TiS3 (titanium sulfide) (space group No. 11)
functional: MS2
volume per atom: 19.4 Å³ per atom
measured: volume = 18.12 Å³/atom (293 K, diffraction)

cubic perovskite IrBaO3
functional: revPBE+D3
volume per atom: 13.2 Å³ per atom
measured: volume = 13.79 Å³/atom (diffraction)

Cs2ZnGe3Te8 (space group P212121)
functional: HSE06+D3
volume per atom: 33.9 Å³ per atom
measured: volume = 35.86 Å³/atom (293 K, diffraction)

orthorhombic CrAg2O4
functional: revPBE
remark: it relaxed far from the starting structure
volume per atom: 23.9 Å³ per atom
measured: volume = 13.99 Å³/atom (diffraction)

CsCl-type CuSc
functional: HSE06+D3
volume per atom: 16.3 Å³ per atom
measured: volume = 17.26 Å³/atom (diffraction)

intermetallic ScCu2 (space group No. 139)
functional: SCAN
volume per atom: 14.7 Å³ per atom

argyrodite-type Ag7AsS6
functional: vdW-DF2
volume per atom: 24.1 Å³ per atom
measured: volume = 20.52 Å³/atom (diffraction)

YbFe2O4 (ytterbium iron oxide) (space group No. 166)
functional: HSE06+D3
remark: D3 may have made this false
volume per atom: 12.1 Å³ per atom
measured: volume = 12.33 Å³/atom (diffraction)